Simulation summary

Task: estimate the DFT (r2SCAN) result for zirconium tin carbide MAX phase (space group P6<sub>3</sub>/mmc).
Answer: elastic constant C<sub>33</sub> 253 GPa, elastic constant C<sub>44</sub> 96.5 GPa and elastic constant C<sub>66</sub> 85.4 GPa

Q: What does B3LYP give for K2SiO3 (space group P21/c) (remark: it relaxed far from the starting structure)?
A: The unit-cell parameter a is 6.305 Å, the lattice parameter b is 13.374 Å, the lattice constant c is 15.941 Å and the lattice angle β is 108.51 degrees.

Q: What does PBE0 give for KAsSe2 (space group Cc) (on the r2SCAN+rVV10 structure)?
A: The computed direct gap E<sub>g</sub>^dir is 3.07 eV.

Task: estimate the revTPSS result for tantalum metal (space group Im-3m).
Answer: longitudinal sound speed 4.24 km s⁻¹, shear wave velocity 2.06 km s⁻¹ and Debye temperature 263 K
Measurements on Ta (Im-3m) find a longitudinal speed of sound of 4.16 km/s (polycrystal), a transverse speed of sound of 2036 m/s, or 2.036 km/s (293 K) and a Debye temperature of 240 K (calorimetric, limit at 0 K).